Simulation summary

In the lab, unstrained LiGaO2 (Pna21) shows a band gap of 5.6 eV (powder, optical band gap). With HSE06@PBE, we obtain for lithium gallate [Pna2_1] (under biaxial strain of +1% in the (010) plane) a theoretical band gap of 4.79 eV.
With SevenNet-0+D3(BJ) (machine-learned potential), we obtain for ordered Ge0.5Si0.5C [P-4m2] (under biaxial strain of -1.5% in the (001) plane) a volume of 11.0 Å³ per atom.
Calculations on HfGe2SiO8 [Pm] (at the lattice parameters of HfSn2SiO8) with PBE yield a hole mass (harmonic mean over directions) of 1.750 m_e.
Calculations on LuVSi2 [Cmmm] with PBE yield a largest spin moment on one atom of 0.870 μB.
With LAK, we obtain for ScBi2AlO6 [R3] (remark: doubtful) a hole mass (harmonic mean over directions) of 2.042 m_e.
With PBEsol+D3(BJ), we obtain for BaSrO2 [R-3m] (-1.5% biaxial strain in the (0001) plane) a hole mass (harmonic mean over directions) of 1.281 m_e, an energy relative to the unstrained cell of 4.007 meV/atom and a mean in-plane stress, positive in tension of -2.392 GPa.
Calculations on Ba3Mo2O7 [I4/mmm] with PBE yield a density of states within about 0.4 eV of the Fermi level of 0.371 states/eV per atom.
With PBEsol, we obtain for MgZn5P [P4/mmm] a density of 5.704 g/cm³, a mean distance to the nearest neighbour of 2.602 Å, a lattice constant a of 3.857 Å, a lattice constant c of 7.477 Å and a mean distance from the Zn site to its first shell of neighbours of 2.697 Å.
With Stillinger-Weber (force field), we obtain for ordered CdSe0.5Te0.5 [P-4m2] an elastic Debye temperature of 216.5 K.
With rigid-ion Morse (force field), we obtain for ordered Mg0.6Zn0.4O [R-3m] (-1.5% strain applied along the [0001] axis) an energy relative to the unstrained cell of 1.861 meV/atom and a uniaxial stress, positive in tension of -4.171 GPa.
With PBEsol, we obtain for ordered Ge0.5Si2.5N4 [I-4] (under biaxial strain of +1.6% in the (001) plane) a lattice constant a of 6.604 Å, a lattice constant c of 6.431 Å, a density of 3.849 g/cm³, a mean distance to the nearest neighbour of 1.759 Å, a shortest distance from Si to its first shell of neighbours of 1.744 Å and a longest distance from Si to its first shell of neighbours of 1.772 Å.
With PBEsol, we obtain for Pd7Ge2Si2 [P3m1] a density of 9.207 g/cm³, a mean distance to the nearest neighbour of 2.457 Å, a lattice constant a of 3.990 Å, a lattice constant c of 12.38 Å and a mean distance from the Pd site to its first shell of neighbours of 2.827 Å.
Calculations on Ti5C2N3 [C2/m] with PBEsol yield a volume of 9.6 Å³ per atom.
Calculations on NbWTe4 [P-6m2] (+2% biaxial strain in (0001), no Poisson relaxation) with rev-vdW-DF2 yield a mean distance to the nearest neighbour of 2.785 Å, a shortest distance from W to its first shell of neighbours of 2.763 Å and a longest distance from W to its first shell of neighbours of 2.763 Å.
Calculations on WTeO6 [R-3] (+3% biaxial strain in (0001), no Poisson relaxation) with PBE (remark: without LO-TO splitting) yield a highest zone-center phonon frequency of 920 cm⁻¹.
As measured, GeTe (R3m) has a = 4.16, c = 10.677 Å (powder XRD) and a density of 6.19 g/cm³ (298 K). Calculations on alpha-germanium telluride with PBEsol yield a lattice constant a of 4.162 Å, a lattice constant c of 10.49 Å, a density of 6.336 g/cm³, a mean distance to the nearest neighbour of 2.827 Å, a shortest distance from Ge to its first shell of neighbours of 2.827 Å and a longest distance from Ge to its first shell of neighbours of 3.132 Å.
With PBE, we obtain for PbMgSSe [Pmm2] a transverse speed of sound in a polycrystal of 1.961 km/s and an elastic Debye temperature of 217.7 K.
Calculations on ZrTi3Si2Ge2 [Pm] (P = 12 GPa) with r2SCAN yield a lattice constant a of 5.029 Å, a lattice constant b of 3.604 Å, a lattice constant c of 7.056 Å, a density of 6.041 g/cm³, a mean distance to the nearest neighbour of 2.489 Å and a shortest distance from Si to its first shell of neighbours of 2.348 Å.
Calculations on ordered Sc0.75Ga0.25N [R-3m] (under biaxial strain of -3.6% in the (0001) plane) with MACE-MPA-0+D3(BJ) (machine-learned potential) yield a volume of 10.1 Å³ per atom.
With PET-OMat-S (machine-learned potential), we obtain for PtNiGeSi [Pmc21] (remark: without LO-TO splitting) a highest zone-center phonon frequency of 370 cm⁻¹.
Calculations on 4H-silicon carbide [P6_3mc] with rev-vdW-DF2 yield an energy relative to the R-3m structure of -639.3 meV/atom.
Calculations on ordered ZrBr1.5Cl2.5 [P1] (under biaxial strain of +1% in the (001) plane) with LDA yield an energy relative to the unstrained cell of 0.548 meV/atom and a mean in-plane stress, positive in tension of 0.308 GPa.
Calculations on TiSnO4 [Pnc2] with PBE (remark: without LO-TO splitting) yield a highest zone-center phonon frequency of 752 cm⁻¹.
Calculations on CoNi2Cu [P2/m] (under biaxial strain of -1.2% in the (010) plane) with PBEsol yield a lattice constant a of 4.245 Å, a lattice constant b of 2.464 Å, a lattice constant c of 4.265 Å, a density of 9.539 g/cm³, a mean distance to the nearest neighbour of 2.423 Å and a shortest distance from Ni to its first shell of neighbours of 2.423 Å.